- Li15CuTa16O48 (P-1): r²SCANh theoretical band gap in the presence of spin-orbit coupling 2.20 eV, crystallographic density Dx 7.17 g/cm³, formation energy ΔEcp relative to the most competing phases 106 meV per atom
- (112)-oriented tetragonal In5RhY surface (No. 123), slab: large: RPBE Ead of O using RPBE -0.85 eV, CO adsorption energy using the revised PBE functional of Hammer, Hansen and Nørskov -1.45 eV, DFT-RPBE adsorption energy of atomic oxygen minus that of CO 0.595 eV
- orthorhombic Fe2YSiC (No. 63): r²SCAN+rVV10 bulk modulus 146 GPa
- (015)-oriented orthorhombic W3V3B8 surface (No. 25): r2SCAN meta-GGA surface energy 2.6 J/m²
- tetragonal Zn9Pd2Y (No. 141): r2SCAN meta-GGA crystallographic density Dx 7.94 g/cm³, formation energy ΔEcp relative to the most competing phases 18 meV per atom, cohesive energy per atom 2.51 eV/atom, electronic DOS g(EF) 0.44 per eV per atom
- monoclinic SnNa3Sb3 (No. 8): r²SCAN+rVV10 shear modulus of elasticity 12 GPa, elastic modulus 31 GPa
- NaGe2N3 (Cmc21): r²SCAN+rVV10 shear modulus of elasticity 85 GPa, elastic modulus 215 GPa
- orthorhombic In2Ba3O6 (No. 26): r2SCAN meta-GGA theoretical band-gap energy 2.3 eV; vs experiment: In2Ba3O6 (tetragonal, I4/mmm): band gap 2.8 eV (powder)
- CrVO4-type InPO4 (No. 63): the study of doping limits (r²SCAN, against HSE06's band edges) n-type doping limit below the CBM -0.57 eV, E_pin(p-type) − E_VBM 0.75 eV
- (105)-oriented tetragonal Zn2MnSr2As2O2 surface (No. 139): r2SCAN meta-GGA electron work function 2.7 eV
- orthorhombic GeTe (No. 62): r²SCAN+D4 formation energy from the elements 0.0 eV/atom; vs experiment: GeTe (R3m): formation enthalpy -49.5 kJ/mol (powder, 298 K)
- Hf24AlGe15 (Imm2): r2SCAN meta-GGA crystallographic density Dx 11.93 g/cm³, formation energy ΔEcp relative to the most competing phases 9 meV per atom, cohesive energy per atom 6.10 eV/atom, electronic DOS g(EF) 0.64 per eV per atom
- monoclinic Ta2CuTe4 (No. 6): r²SCAN+rVV10 magnetic moment 0.0 μB per atom
- Pd4SiSb (Pnma), (001) surface: r2SCAN meta-GGA r2SCAN-calculated hydrogen adsorption energy ΔE_H -0.29 eV, r2SCAN-calculated sulfur adsorption energy ΔE_S -1.104 eV, hydrogen adsorption energy minus sulfur adsorption energy with the r2SCAN meta-GGA functional 0.82 eV
- tetragonal Mg4LaSr3 (No. 123): r2SCAN meta-GGA V/N 36 Å^3/atom
- tetragonal ZnCa2AsN (No. 123): r²SCAN+rVV10 theoretical band-gap energy 0.0 eV
- tetragonal Au8Ag7SrF32 (No. 97): PBE0 V/N 16 Å^3/atom
- tetragonal Ni2PrP2 (No. 139): r2SCAN meta-GGA V/N 15 Å^3/atom
- cubic ReZnBa2O6 (No. 225): r2SCAN meta-GGA magnetization μ_0M (r2SCAN) 0.09 T
- (112)-oriented tetragonal Al2CuMn surface (No. 139): r2SCAN meta-GGA electron work function 4.4 eV
- rhombohedral NbHfC2 (No. 166): r²SCAN+rVV10 crystallographic density Dx 10.44 g/cm³, formation energy ΔEcp relative to the most competing phases -3 meV per atom, cohesive energy per atom 8.13 eV/atom, electronic DOS g(EF) 0.31 per eV per atom
- (110)-oriented monoclinic TaON surface (No. 12): r2SCAN meta-GGA surface energy 1.0 J/m²
- hexagonal CuNi4La (No. 187): r2SCAN meta-GGA largest atomic magnetic moment 0.34 μB, Js 0.14 T, unsigned degree of spin polarisation at EF 55 %, energy gain of the FM state over the most stable alternative spin configuration 13 meV per magnetic atom
- monoclinic TaAgCa2O6 (No. 11), Ru substituting for Ta: r²SCAN, against HSE06's band edges position of the defect's donor level below E_CBM 0.42 eV, min(ET − EV, EC − ET) for the deepest defect level 0.82 eV
- tetragonal Ti4HfN4 (No. 87), B interstitial defect: r2SCAN meta-GGA binding energy (BE) of one additional B atom 0.92 eV, relaxation volume of one B interstitial 3.9 Å³, change in total magnetic moment of the cell on adding one B atom 0.00 μB
- tetragonal PtHf5 (No. 123): r²SCAN+rVV10 theoretical band-gap energy 0.0 eV
- monoclinic Ti2S3 (No. 12): r2SCAN meta-GGA bulk modulus 85 GPa
- UNiIr (Imma): r2SCAN meta-GGA V/N 16 Å^3/atom
- CaPt5As (R-3): r2SCAN meta-GGA magnetic moment 0.0 μB per atom
- orthorhombic Mg15GeSe8S8 (No. 42): r²SCANh magnetic moment 0.0 μB per atom
- V4Ga2N (I41/amd): r²SCAN+rVV10 shear modulus of elasticity 91 GPa, elastic modulus 230 GPa
- tetragonal NbTa4Ge3 (No. 140): r2SCAN meta-GGA formation energy from the elements -0.4 eV/atom